Calculated properties

According to HSE06@PBE, ilmenite-type zinc metagermanate has a calculated width of the largest electronic gap close to EF of 3.893 eV and a calculated gap between the highest occupied and lowest unoccupied levels of 3.893 eV.

At the PBE+U level, the (010) face of brookite (titanium dioxide) (thickness t = 13.8 Å) (remark: doubtful: it includes the strain energy of another functional's geometry) shows a surface formation energy of 1.22 J/m2. Measurements on TiO2 (brookite, Pbca) find a mean surface energy of 1 J/m² (calorimetry).

At the DFT (LDA) level, a two-dimensional crystal of GeSb2S2Te2 (space group R3m, No. 160) (1 ML) (remark: doubtful) shows an EA of 5.75 eV.

According to AM05, In3AlO6 (space group R3, No. 146) has a calculated band gap of 1.54 eV.

According to DFT-HSE06, a sheet of TiSSe (remark: doubtful: the step to a band edge, which was taken from another method's bands, may not hold here) has a calculated gap between the highest occupied and lowest unoccupied levels of 0.000 eV.

At the DFT-PBEsol level, a film with its surfaces parallel to the (110) planes of Ni2ZnGa (thickness ~8 Å, Si replacing the outermost Ga atoms) shows a near-Fermi-level density of states (DOS, window half-width ≈ 0.2 eV) of 0.616 states/eV per atom.

At the DFT-PBEsol level, a neutral Ce vacancy in CeNi2GaAs (space group I4mm) (25-atom cell) shows an electron spin polarization in an energy window around EF of 18.41 %, a total spin moment per cell of 1.184 μB and a largest single-site spin moment (m_max) of 0.271 μB.

At the PET-MAD-S 1.6 (machine-learned potential) level, a vanadium-on-Os substitution in osmium dioxide (space group P42/mnm, No. 136) (1/8 substitution) shows a substitution energy E_sub of -4.05 eV.

At the DFT-PBE level, a Te-on-As substitution (site 3 of 6) in In2GaAs3 (space group P3m1, No. 156) (16.7% Te doping) shows a lattice parameter along the a axis of 4.335 Å, a unit cell dimension c of 21.72 Å, a mean distance between the dopant and its 4 nearest neighbours of 2.938 Å and a relative change in mean atomic volume of 6.682 %.

At the DFT-PBE level, a Ga-on-Bi substitution (site 2 of 2) in a sheet of ScBi2SbTe6 (1/4 substitution) (remark: doubtful) shows an EA of 4.22 eV.

At the DFT-PBEsol level, a film with its surfaces parallel to the (110) planes of tantalum tetratelluride (thickness ~9 Å, Se replacing the outermost Te atoms) shows an E_vac − EF of 4.23 eV.

According to DFT-PBEsol, the (10-10) surface of Au3CuSn4 (space group P-3m1) (3.7 Å film) has a surface formation energy of 0.65 J/m2.

According to PBE+D3(BJ), a two-dimensional crystal of Re3S4Cl (space group P-1, No. 2) (number of layers: 2) has a cleaving energy of 0.40 J/m2.

At the PBE+D3 level, La2AlGaO6 (space group R-3) shows an enthalpy of formation of -3.00 eV per atom.

According to DFT-PBE, Al3Ag (space group Pm-3m, No. 221) (remark: doubtful) has a ΔH_mix from the Fm-3m end members Ag and Al of 43.24 meV per atom.

According to DFT-PBEsol, a neutral In-on-Ga antisite in In2GaP3 (space group Imm2) (30-atom cell, from the pure elements) has a formation enthalpy of 0.40 eV.

According to DFT-PBEsol, a film with its surfaces parallel to the (0001) planes of nickel (thickness ~10 Å, Cu replacing the outermost Ni atoms) has a magnetic moment of 0.32 μB per atom.

At the r2SCAN+D3(BJ) level, β-LiPb(110) (thickness t = 9.9 Å) (remark: doubtful: it includes the strain energy of another functional's geometry) shows a surface formation energy of 0.62 J/m2.

According to DFT-r2SCAN, a Nb-on-Zr substitution in zirconia (space group P42/nmc, No. 137) (1/8 substitution) has a calculated width of the largest electronic gap close to EF of 3.339 eV and a calculated gap between the highest occupied and lowest unoccupied levels of 0.290 eV. As measured, undoped ZrO2 (tetragonal, P42/nmc) has a band gap of 5.8 eV.

According to MACE-MPA-0 (machine-learned potential), chalcopyrite CuGaS2 (space group I-42d) has an enthalpy of formation of -0.59 eV per atom.

According to HSE06@PBE, ferroelectric LiTaO3 (space group R3c) has a calculated band gap of 5.65 eV. Measurements on it find a band gap of 4.53 eV (powder, diffuse reflectance).

According to DFT (LDA), YMnAl (space group P4/nmm) has a magnetic moment of 0.75 μB per atom.

At the DFT-PBE level, iron(II) oxide (space group P42/mmc, No. 131) (remark: not the ground state) shows a lattice parameter along the a axis of 2.795 Å, a unit cell dimension c of 5.201 Å, a density ρ of 5.871 g/cc, a mean nearest-neighbor separation of 1.909 Å and a shortest interatomic distance of 1.909 Å. When FeO (cubic, Fm-3m) is measured, the density is 6 g/cm³ (298 K).

According to PET-OMat-S (machine-learned potential), BaNCSCl(010) (space group P21/m, No. 11) (thickness t = 11.4 Å) has a surface formation energy of 0.25 J/m2.

According to PW91, a film with its surfaces parallel to the (10-10) planes of ruthenium (approximately 7 Å thick) has a near-Fermi-level density of states (DOS, window half-width ≈ 0.2 eV) of 1.471 states/eV per atom.

At the DFT-r2SCAN level, the (100) surface of HfO2 (space group C2/m) (12.6 Å film) shows an ionisation energy of 5.90 eV.

According to DFT-PBEsol, zinc germanium nitride(11-20) (space group P3m1, No. 156) (thickness t = 6.4 Å) has an ionisation energy of 5.39 eV.

According to optB88-vdW, TiIrSi2 (space group Pmc21, No. 26) has a near-Fermi-level density of states (DOS, window half-width ≈ 0.2 eV) of 0.609 states/eV per atom.

At the DFT-PBEsol level, the (100) surface of Ga2Al3P2As3 (space group Imm2) (8.0 Å film) shows an EA of 4.09 eV.

At the WC level, rock-salt tin arsenide shows an enthalpy of formation of -0.12 eV per atom.

According to DFT-PBEsol, a film with its surfaces parallel to the (0001) planes of tantalum disilicide (thickness ~9 Å, Nb replacing the outermost Ta atoms) has a near-Fermi-level density of states (DOS, window half-width ≈ 0.2 eV) of 0.727 states/eV per atom.

At the PET-OMat-S (machine-learned potential) level, IrCoAl2(110) (space group Fm-3m, No. 225) (thickness t = 6.2 Å) shows a surface formation energy of 1.95 J/m2.